Simulation summary

Crystal, Symmetry, Case, Functional, Remark, Result, expt.
CaCu3Sn4O12, Im-3, -, "r²SCAN+U, at 300 K with vibrations", -, atomic volume at room temperature with phonon contributions (r2SCAN+U) 11.37 Å3/atom, -
ordered Ga₀.₇₅Al₀.₂₅P (100) surface, P4̄3m, -, r²SCAN, -, E_surf 1.2 J/m^2, -
CuSbS, Pnma, -, r²SCAN, -, "MFP below which phonons contribute 50% of κ_lat at room temperature (r²SCAN, BTE) 62.6 nm; r2SCAN BTE 4ph share of heat-carrying phonon scattering at room temperature 15.9 %", -
GdNbO4, C2/c, -, Boltzmann equation in r²SCAN, without scattering by spins, "κL anisotropy (max/min) at room temperature from the r²SCAN phonon BTE 1.35; lattice contribution to the thermal conductivity along the least conducting axis at room temperature, calculated by solving the BTE with the r²SCAN functional 3.88 W/(m·K); Tr(κL)/3 at room temperature from DFT (r2SCAN) and the Boltzmann transport equation 4.67 W/(m·K); mean phonon thermal conductivity κph at room temperature and 20 nm grain size calculated with the r2SCAN functional 2.55 W/(m·K)", -
hafnium titanium nitride (HfTi₂N₄), Fd3̄m, -, r²SCAN, -, total magnetic moment per atom 0.0 μ_B/atom, -
niobium germanium carbide MAX phase, -, -, r²SCAN, -, mass per unit volume 7.82 g/cm^3; energy above the convex hull of competing phases -8 meV/atom; cohesive energy 6.67 eV atom⁻¹; N(EF) 0.33 per eV per atom, density = 7.7 g/cm³ (theoretical density from lattice parameters)
cesium platinum carbide (Cs₂PtC₂), P3̄m1, -, HSE06, -, theoretical direct gap Eg^dir 2.00 eV; theoretical energy gap including spin-orbit interaction 1.53 eV, -
calcium monophosphide, P6̄2m, "temperature: 300, mass of: P, mass: 121.8", "Boltzmann equation in r²SCAN, with P's mass set to 121.8", -, "wave-like tunneling fraction of the lattice thermal conductivity at room temperature from the Boltzmann transport equation in r2SCAN with the mass of one element altered 4.58 %; 4-phonon to total scattering rate ratio τ_4ph⁻¹/τ_tot⁻¹ for heat-carrying modes with one element's mass rescaled (phonon BTE, r2SCAN, 300 K) 4.4 %; phonon mean free path at 50% cumulative lattice thermal conductivity at room temperature (BTE, r2SCAN, one element's mass changed) 67.4 nm; κph,a (300 K, r2SCAN BTE, modified mass for one atomic species) 5.28 W/(m·K); b-axis lattice thermal conductivity at room temperature (BTE, r2SCAN) with the atomic mass of one element changed 5.28 W/(m·K); c-axis lattice thermal conductivity at room temperature from the Boltzmann transport equation in r2SCAN with the atomic mass of one element altered 5.01 W/(m·K)", -
SrNb5Se8, C2/m, -, r²SCAN, -, "rms electron velocity at the Fermi level 3.30 10⁵ m/s; ωp,a 0.56 eV; plasma frequency along the b axis 2.97 eV; plasma frequency for light polarized along c 0.58 eV", -
thallium lead selenide (Tl₄PbSe₃), I4/mcm, -, HSE06, -, theoretical direct gap Eg^dir 0.07 eV, "Tl4PbSe3 (tetragonal, P4/ncc): band gap = 0.34 eV (single crystal, ellipsometry / UV-vis diffuse reflectance)"
bismuth magnesium oxide (Bi₂MgO₅), Pbca, -, r²SCAN, -, mass per unit volume 7.77 g/cm^3; energy above the convex hull of competing phases 34 meV/atom; cohesive energy 4.10 eV atom⁻¹, -
AlSiTe₃, P3̄1m, temperature: 300, "Boltzmann equation in PET-MAD, on a structure that the potential relaxed and DFT didn't", -, "average κL at room temperature (MLIP, BTE) 4.49 W/(m·K); MLIP-BTE lattice thermal conductivity κL in the best-conducting direction at room temperature 6.29 W/(m·K); MLIP-BTE phonon thermal conductivity at room temperature, minimised over all directions 0.87 W/(m·K); ratio of largest to smallest principal lattice thermal conductivity at room temperature from the phonon Boltzmann equation with a machine-learnt potential 7.22; orientation-averaged phonon thermal conductivity at room temperature excluding phonon-isotope scattering (BTE with MLIP force constants) 4.61 W/(m·K); average phonon linewidth-to-frequency ratio at room temperature from the Boltzmann transport equation with a machine-learned interatomic potential 2.06 %", -
titanium molybdenum nitride (Ti₃MoN₄), Pm3̄m, -, r²SCAN, -, "signed spin polarisation of the current (majority +, minority −) 0.00 %; smallest unscreened plasma frequency for any polarisation direction 7.48 eV; maximum plasma frequency over all directions 7.48 eV; ρ0λ 5.6 10⁻¹⁶ Ω m²; resistivity × electron MFP, best axis 5.6 10⁻¹⁶ Ω m²; resistivity × electron MFP, worst axis 5.6 10⁻¹⁶ Ω m²", -
YHf2N3, P-3m1, -, r²SCAN, -, logarithmic moment ω_log of the Eliashberg spectral function at the r2SCAN level 29.1 meV; clean-limit London penetration depth (r2SCAN) 36 nm; ξ_clean (r²SCAN) 183 nm; superconducting gap variation over the Fermi surface (r2SCAN) 42 %; r2SCAN product λ⟨ω²⟩ of EPC constant and mean square phonon frequency 971 meV², -
Al₁₀Si₂O₁₉, Pm, -, r²SCAN, -, mass per unit volume 3.02 g/cm^3; energy above the convex hull of competing phases 75 meV/atom; cohesive energy 6.38 eV atom⁻¹, "Al5SiO9.5 (alloy, mullite, Pbam): density = 3.11 g/cm³ (single crystal, 298 K)"
CaPt4Si2, P42/mnm, -, PBEsol, -, 300 K nanowire resistivity for a square cross section 8 nm on a side 23.5 μΩ cm, -
lanthanum copper aluminum silicide (LaCu₂Al₄Si), Pmm2, -, r²SCAN, -, bulk modulus B0 94 GPa, -
orthorhombic ZnSiN2, Pna21, temperature: 300, HSE06, -, HSE06 lattice thermal conductivity κ_lat in the c direction at room temperature from the phonon Boltzmann equation 61.07 W/(m·K), -
Er2Mo2Si2C, C2/m, -, r²SCAN, -, electron-phonon resistivity at 300 K 41 μΩ cm, -
ordered BeSiAs₁.₅P₀.₅, C2, -, "a model fitted to full electron-phonon transport (PBEsol, on bands fitted to HSE06's, with spin-orbit coupling)", -, "maximum p-type power factor (direction-averaged, from a model fitted to full matrix elements) 34 μW/(cm K²)", -
copper iron fluoride (Cu₂FeF₉), P3̄m1, -, r²SCAN+U, -, heat of formation -1.9 eV atom⁻¹, -
scandium vanadium oxide (ScVO₃), Ibca, temperature: 300, Boltzmann equation in r²SCAN+U, -, r2SCAN+U BTE mode-averaged phonon linewidth normalized by frequency at room temperature 0.98 %; wave-like tunneling fraction of the lattice thermal conductivity at room temperature from the Boltzmann transport equation with r2SCAN+U 5.52 %, -
scandium palladium germanide (Sc₂PdGe), Fm3̄m, -, r²SCAN, -, average volume per atom 18 Å3/atom, -
intermetallic Co₂CrAl, Fm3̄m, -, r²SCAN, -, mass per unit volume 7.19 g/cm^3; energy above the convex hull of competing phases 74 meV/atom; cohesive energy 4.33 eV atom⁻¹; N(EF) 0.53 per eV per atom, -